DFT results

Calculations on nickel diarsenide (C2/c, #15) (+2% [001] uniaxial strain) with PBEsol yield a volume of 17.2 Å³ per atom. Experimentally, unstrained NiAs2 (Pnnm) has a volume of 16.29 Å³/atom (diffraction). With PBE, we obtain for GaSc3N4 (C2/m, #12) (at 6 GPa) a volume of 10.8 Å³ per atom. With PBE+D3(BJ), we obtain for MoNbS3Se (P3m1, #156) a volume of 18.5 Å³ per atom. Calculations on Ga2AlN2Sb (P3m1) with rev-vdW-DF2 yield a volume of 16.2 Å³ per atom. With PBEsol, we obtain for CdMg3F8 (Cmmm, #65) (+1.5% [100] uniaxial strain) a volume of 12.1 Å³ per atom. Calculations on Al2Ga2P3As (Amm2, #38) with SevenNet-l3i5+D3(BJ) (machine-learned potential) yield a volume of 20.7 Å³ per atom. With r2SCAN, we obtain for bixbyite indium(III) oxide a volume of 13.2 Å³ per atom. Measurements on it find a volume of 12.94 Å³/atom (diffraction). Calculations on CoFe7 (Pmmm, #47) with EAM (force field) yield a volume of 11.7 Å³ per atom. With PBEsol, we obtain for Mn3Ga (Pm-3n) a volume of 11.1 Å³ per atom. With MACE-MPA-0+D3(BJ) (machine-learned potential), we obtain for Mg2AsCl (P3m1) (+1.2% biaxial strain in the (0001) plane) a volume of 23.1 Å³ per atom. With PBE, we obtain for NiWO4 (P2/c) (no spin) a volume of 10.6 Å³ per atom. As measured, NiWO4 (P2/c) has a volume of 10.65 Å³/atom (diffraction). With WC, we obtain for antimony (Pm-3m, #221) a volume of 28.6 Å³ per atom. When it is measured, the volume is 31.55 Å³/atom (diffraction). Calculations on In4Ni3 (I4/mmm, #139) with PET-OMat-S (machine-learned potential) yield a volume of 17.1 Å³ per atom. Calculations on Al2MgCGe (P3m1, #156) (-1.2% [0001] uniaxial strain) with LDA yield a volume of 14.9 Å³ per atom. With PET-OMat-S (machine-learned potential), we obtain for Sn2Cu3Pd3 (R3m, #160) a volume of 15.5 Å³ per atom. Calculations on BaMn2As2 (I4/mmm) (+1% biaxial strain in the (110) plane) with SevenNet-0 (machine-learned potential) yield a volume of 21.3 Å³ per atom. Calculations on TaHfCSi (R3m, #160) with PET-OMat-S (machine-learned potential) yield a volume of 14.8 Å³ per atom. Calculations on LuCsC2O6 (C2/c, #15) (at 10 GPa) with SevenNet-0 (machine-learned potential) yield a volume of 12.4 Å³ per atom. With PBEsol, we obtain for GeSi3O8 (C2/m, #12) (+2% [001] uniaxial strain) a volume of 8.4 Å³ per atom. With PBE+D3(BJ), we obtain for cadmium fluoride (P42/mnm, #136) (remark: doubtful) a volume of 15.7 Å³ per atom. Experiment gives CdF2 (Fm-3m) a volume of 13.03 Å³/atom (diffraction). Calculations on Al2Ga3InP2As4 (P1, #1) (+1% [100] uniaxial strain) with PBEsol yield a volume of 22.8 Å³ per atom. With PET-OMAD-S (machine-learned potential), we obtain for SbBPAs (R3m, #160) a volume of 20.7 Å³ per atom. Calculations on Ru4NbTa3 (I4/mmm, #139) (at 12 GPa) with PBE yield a volume of 15.3 Å³ per atom. With SevenNet-0 (machine-learned potential), we obtain for ScIn3O6 (R-3, #148) (R-3 site ordering, fraction of unlike pairs = 12%) a volume of 13.0 Å³ per atom.